DFT results

With DD-r2SCANH, we obtain for a neutral Te vacancy (site 6 of 10) in MgCdZn8Te10 [P1] (40-atom cell) a computed widest DOS gap near the Fermi level EF of 2.218 eV and a computed E_gap (HOMO-LUMO) of 2.218 eV.
Calculations on Ti4FeZn [P4/mmm] with PBEsol yield a min. optical phonon freq. at Γ (imag. as negative) of 114.7 cm-1.
Calculations on Mg3Pd2Ag3 [P-62m] with r2SCAN yield a mean density of states in a window of roughly ±0.4 eV centred on EF of 0.313 states/eV per atom.
With r2SCAN, we obtain for a Ta dopant on a Nb site (TaNb) in 1T-NbS2 [P-3m1] (1 out of 9) a mean density of states in a window of roughly ±0.4 eV centred on EF of 0.489 states/eV per atom.
Calculations on the Ag3AuSe2 (10-10) surface [R32] (thickness t = 6.3 Å) with LDA yield a computed direct band gap of 1.227 eV. Experiment gives bulk Ag3AuSe2 (I4132) a band gap of 0.9 eV (powder, diffuse reflectance).
Calculations on the RhPdZnAl (110) surface [P4mm] (thickness t = 10.7 Å) with r2SCAN yield a work function of 4.84 eV.
Calculations on PdAl2 [Fm-3m] with HSE06 yield a mean density of states in a window of roughly ±0.2 eV centred on EF of 0.327 states/eV per atom and an average Fermi velocity of 12.56 10⁵ m/s.
Calculations on the Li2O (100) surface [P42/mnm] (thickness t = 10.7 Å) with HSE06 yield a computed band gap Eg of 3.29 eV. Measurements on bulk Li2O (Fm-3m) find a band gap of 8.0 eV.
With PBEsol, we obtain for a Cu dopant on an Au site (CuAu) (next to 10 Au and 2 Sn) in Au5Sn [R32] (1 out of 20) an energy of substitution of 0.09 eV.
Calculations on a (100) film of ScAlGe (about 8 Å thick (on the ordered crystal's own axes), with In for the outermost Al) with WC yield a work function of 3.29 eV.
With r2SCAN+rVV10, we obtain for Ti4Co3Ni [Amm2] a mean density of states in a window of roughly ±0.4 eV centred on EF of 0.783 states/eV per atom.
With r2SCAN, we obtain for the perovskite YRuO3 (001) surface (thickness t = 5.1 Å) an ionization potential (IP) of 4.98 eV.
Calculations on the LaYO2 (11-20) surface [R-3m] (thickness t = 13.4 Å) with r2SCAN yield a nearest-neighbor distance averaged over all atoms of 2.224 Å, a z_max − z_min of the slab's atomic positions of 11.42 Å and a minimum interatomic distance of 2.126 Å.
With r2SCAN, we obtain for the Ag2AlBSe4 (100) surface [I-4] (thickness t = 5.8 Å) (remark: doubtful: it includes the strain energy of another functional's geometry) a surface energy γ of 0.55 J/m².
With r2SCAN, we obtain for the (10-10) surface of Hf3PdNi2Al3 [P-62m] (6.0 Å film) a surface energy γ of 2.42 J/m².
Calculations on Mg2TiAu3 [P4/mmm] with PBEsol+DMFT yield a highest long-lived on-site d-electron moment in the paramagnetic (PM) phase of 0.648 μ_B, a max. instantaneous d moment of 1.751 μ_B and a quasiparticle mass enhancement of 1.516.
Calculations on a neutral Sn vacancy in In5Sn2 [C2/m] (28-atom cell) with r2SCAN+SOC yield a mean density of states in a window of roughly ±0.4 eV centred on EF of 0.452 states/eV per atom.
With PBEsol, we obtain for a neutral B interstitial (B_i) in TaNbW4Mo2 [P-4m2] (supercell of 32 atoms) a mean density of states in a window of roughly ±0.4 eV centred on EF of 0.456 states/eV per atom.
Calculations on a neutral N interstitial (N_i) in Ba3ScHf2O9 [P-3m1] (pure-element reservoirs, 30-atom supercell) with HSE06 (remark: doubtful: it includes the strain energy of another functional's geometry) yield a ΔEf of 0.86 eV.
Calculations on the GaB2P3 (100) surface [Imm2] (thickness t = 5.1 Å) with r2SCAN (remark: doubtful: the gap is so narrow that the bands may be crossed or inverted) yield a computed direct band gap of 0.410 eV.
Calculations on MgHgI2 [P63/mmc] with LDA (remark: doubtful: it relaxed to a cell whose proportions differ from the given one's by over 8%) yield a heat of formation of -0.92 eV/atom.
Calculations on W substituting for Mo in A15 Mo3Pt [Pm-3n] (1 in 24) with r2SCAN+SOC (remark: doubtful: it includes the strain energy of another functional's geometry) yield an energy of substitution of 0.19 eV.
With MACE-MPA-0 (machine-learned potential), we obtain for Sr substituting for K (8-fold site) in K2P3 [Fddd] (1 in 16) an energy of substitution of -0.58 eV.
With MACE-MPA-0 (machine-learned potential), we obtain for the La3ZnIn2 (10-10) surface [P-3m1] (thickness t = 14.1 Å) a surface energy γ of 0.79 J/m².